Computed values

[r2SCANh] Mg8Zn7SnSi16As32 [I-4]: formation enthalpy = -0.32 eV per atom
[optB86b-vdW] Ba₂HgO₂Cl₂ [#12]: formation enthalpy = -2.27 eV per atom
[r2SCAN meta-GGA] Hf₃Pd₄Ge₂As₂ [#71]: formation enthalpy = -0.71 eV per atom
[r2SCAN+rVV10] Na₂ThSe₃ [#12]: formation enthalpy = -1.76 eV per atom
[r2SCAN meta-GGA] Ru₅Rh₄ [#139]: formation enthalpy = 0.03 eV per atom
[HSE06 hybrid DFT] TbTiO₃Br [#12]: formation enthalpy = -3.16 eV per atom
[r2SCAN meta-GGA] Th₃Ni₃Ge₄ [#220]: formation enthalpy = -0.69 eV per atom
[r2SCAN meta-GGA] Tm₃Cu₃Sb₄ [#220]: formation enthalpy = -0.78 eV per atom
[r2SCAN meta-GGA] Hf₂TcFe₃ [#194]: formation enthalpy = -0.26 eV per atom
[r2SCAN+rVV10] A15 niobium, spin-paired calculation: formation enthalpy = 0.11 eV per atom
[r2SCAN+rVV10] Tl₂SiSe₃ [#2]: formation enthalpy = -0.55 eV per atom
[DFT-LDA] Hf₃SnN [#63]: formation enthalpy = -1.13 eV per atom
[r2SCAN+rVV10] ThTaN3 [Pm-3m]: formation enthalpy = -1.56 eV per atom
[r2SCAN+rVV10] CaScSb [#139]: formation enthalpy = -1.01 eV per atom
[r2SCAN+rVV10] chalcopyrite BeSiAs₂: formation enthalpy = -0.29 eV per atom
[r2SCAN meta-GGA] Sr₂RhCu [#160]: formation enthalpy = -0.22 eV per atom
[r2SCAN meta-GGA] Ni2Zn13 [P-1]: formation enthalpy = -0.08 eV per atom
[r2SCAN meta-GGA] La₂Pd₄Cu₃ [#64]: formation enthalpy = -0.54 eV per atom
[r2SCAN+rVV10] beta-molybdenum monoboride [#63]: formation enthalpy = -0.53 eV per atom [experiment: MoB (I41/amd): formation enthalpy -104 kJ/mol (at 298 K)]
[r2SCAN meta-GGA] Sc2N [Fd-3m]: formation enthalpy = -1.42 eV per atom
[r2SCAN+rVV10] In₂MoO₆ [#136]: formation enthalpy = -1.95 eV per atom
[r2SCAN+U] Mg₂₄Ni₇CoO₃₂ [#221]: formation enthalpy = -2.61 eV per atom
[r2SCAN meta-GGA] tritin tetroxide (Sn₃O₄) [#14]: formation enthalpy = -1.59 eV per atom
[r2SCAN+rVV10] HoBiS₃ [#62]: formation enthalpy = -1.40 eV per atom
[HSEsol] Cs₁₆Ag₇Nd₈CuBr₄₈ [#225]: formation enthalpy = -1.74 eV per atom
[r2SCAN meta-GGA] GeSiS₃ [#14]: formation enthalpy = -0.55 eV per atom
[r2SCAN meta-GGA] BaSr₃O₄ [#221]: formation enthalpy = -2.88 eV per atom
[r2SCAN meta-GGA] SnGeS4 [I-4]: formation enthalpy = -0.41 eV per atom
[r2SCAN meta-GGA] Fe₂Zn₅ [#166]: formation enthalpy = 0.06 eV per atom
[rev-vdW-DF2] YGa7Se20 [Cm]: formation enthalpy = -0.47 eV per atom
[r2SCANh] Mg₁₁Zn₂₄SnO₃₆ [#42]: formation enthalpy = -1.99 eV per atom
[r2SCAN meta-GGA] dititanium nitride (Ti₂N) [#63]: formation enthalpy = -1.30 eV per atom [experiment: Ti2N (P42/mnm): formation enthalpy -397.4 kJ/mol (handbook value quoted as experimental)]